With r²SCAN0, we obtain for Cs2K2GaI5 [C2] (remark: doubtful: it includes the strain energy of another functional's geometry) a mixing energy relative to K4GaI5 and Cs4GaI5 in the I4 structure of 14.42 meV/atom. With GGA-PBEsol, we obtain for WGe2 [I4/mmm] (+1% biaxial strain in the (001) plane) a N(E) within ~0.2 eV of EF of 0.274 states/eV per atom, a Fermi-surface average of vF of 4.416 10⁵ m/s, a strain energy Es of 3.845 meV/atom and a mean in-plane stress (negative in compression) of 4.117 GPa. Calculations on MgBeSi2As4 [I-4] with rMS-RPBEl yield a directionally averaged hole effective mass (harmonic mean) of 0.276 m0 and a mixing energy relative to MgSiAs2 and BeSiAs2 in the I-42d structure of 48.31 meV/atom. With GGA-PBEsol, we obtain for BeO [I4/m] (+1.5% biaxial strain in the (001) plane) (remark: without LO-TO splitting) a top zone-centre optical mode of 1009 cm-1. Experiment gives unstrained BeO (bromellite, P63mc) a highest zone-centre phonon of 1097 cm⁻¹ (Raman). Calculations on Sc3Ga2N5 [R-3m] (cell parameters taken from Sc3In2N5) with r²SCAN+rVV10 yield a calculated energy band gap of 1.37 eV. With HSE, we obtain for Ca3PF3 [P21/m] a calculated Eg^dir of 1.752 eV. Calculations on AsTe2 [C2/m] with r²SCAN yield a V/N of 29.5 Å³ per atom. With HSE, we obtain for Zr8FeNi3 [P422] a calculated energy band gap of 0.00 eV. Calculations on La5Si2O12 [C2/m] with optB88-vdW (remark: doubtful: it includes the strain energy of another functional's geometry) yield an E_form of -3.38 eV atom⁻¹. With GGA-PBEsol, we obtain for Re2FeAl [Pmmm] a spin polarization ratio near the Fermi energy of 9.28 % and a highest Gamma-point phonon wavenumber of the calculated cell of 406.9 cm-1. With GGA-PBEsol, we obtain for Sr3VO4 [P2/c] a transverse sound velocity vt of the polycrystalline aggregate of 3.474 km/s, a θD^el of 470.6 K and a directionally averaged hole effective mass (harmonic mean) of 3.782 m0. Calculations on Sb2Se2Te [R3m] ([0001] axis strained uniaxially by -3%) with r²SCAN+D3(BJ) yield a V/N of 28.3 Å³ per atom. In experiments on unstrained Sb2Se2Te (R3m), the volume is 28.79 Å³/atom (diffraction). With r²SCAN, we obtain for Ta5W [P-3m1] (at a pressure of 16 GPa) a V/N of 16.5 Å³ per atom. Calculations on Cd2Zn2S3Te [Amm2] (at a pressure of 4 GPa) with r²SCAN yield a cell parameter a of 3.977 angstrom, a cell parameter along the b axis of 8.076 angstrom, a unit-cell parameter c of 11.52 angstrom, a density ρ of 5.199 g/cm³, an average distance from each atom to its closest neighbor of 2.401 angstrom and an average of the 4 shortest interatomic distances from the Cd site of 2.561 angstrom. Calculations on BeMg3SeTe2S [Cm] with r²SCAN (remark: doubtful: the cell and its end members may not have kept one structure) yield a mixing energy relative to BeMg3SeTe3 and BeMg3SeS3 in the Cm structure of 89.57 meV/atom. With r²SCAN, we obtain for MnFeZn4 [P4/mmm] (remark: doubtful; without LO-TO splitting) a top zone-centre optical mode of 238 cm-1. Calculations on TlGa3Al2P6 [P3m1] with GGA-PBEsol yield a V/N of 21.3 Å³ per atom. Calculations on Pb2SnSe3 [Imm2] with GGA-PBEsol yield a density ρ of 7.694 g/cm³, an average distance from each atom to its closest neighbor of 2.976 angstrom, a cell parameter a of 4.278 angstrom, a cell parameter along the b axis of 18.15 angstrom, a unit-cell parameter c of 4.281 angstrom and an average of the 6 shortest interatomic distances from the Se site of 3.026 angstrom. With HSE, we obtain for Mg2HgO3 [I4/mmm] (remark: doubtful: it includes the strain energy of another functional's geometry) an E_form of -1.73 eV atom⁻¹. Calculations on Ag2NiAl3 [P4/mmm] with r²SCAN yield a V/N of 14.6 Å³ per atom. With HISS, we obtain for RbLiTeBr6 [P312] a lowest q = 0 optical phonon frequency ν_opt (minus sign if imaginary) of 31.07 cm-1. With BLYP, we obtain for Hf4IrAu [P4/mmm] a calculated energy band gap of 0.00 eV. With SevenNet-l3i5+D3(BJ) (machine-learned potential), we obtain for InAlS3 [Cmc21] a Hill shear modulus of 17.31 GPa, a Young's modulus E in the Hill approximation of 45.22 GPa and a VRH Poisson's ratio of 0.306. With GGA-PBEsol, we obtain for NbW4RuC6 [P-6m2] (remark: without LO-TO splitting) a top zone-centre optical mode of 750 cm-1. With DFT-LDA, we obtain for BaSr2O3 [Immm] an electron band mass of 0.57 m0. Calculations on GeSb2Te4 [R3m] with DFT-LDA yield a V/N of 30.3 Å³ per atom. Calculations on HgZnSi2P4 [I-4] with r²SCAN yield an E_form of -0.26 eV atom⁻¹. Calculations on ZnHfN2 [I-42d] with PET-MAD-S 1.6 (machine-learned potential) yield an elastic stiffness constant C44 of 80.37 GPa, a VRH Poisson's ratio of 0.337, a polycrystalline longitudinal sound velocity of 5.100 km/s, a transverse sound velocity vt of the polycrystalline aggregate of 2.527 km/s and a θD^el of 356.3 K. Calculations on CaAlGa3O7 [P1] (under uniaxial strain of +2% in the [010] direction, other dimensions fixed) with HSE (remark: without LO-TO splitting) yield a top zone-centre optical mode of 864 cm-1. Calculations on HfTi2S6 [R-3] with optB88-vdW (remark: without LO-TO splitting) yield a top zone-centre optical mode of 339 cm-1. Calculations on CoPd5 [P-62m] with r²SCAN yield a net magnetization of 0.65 Bohr magnetons per atom. With HSE, we obtain for In3SbTe2 [Immm] (at 2 GPa) a V/N of 28.1 Å³ per atom.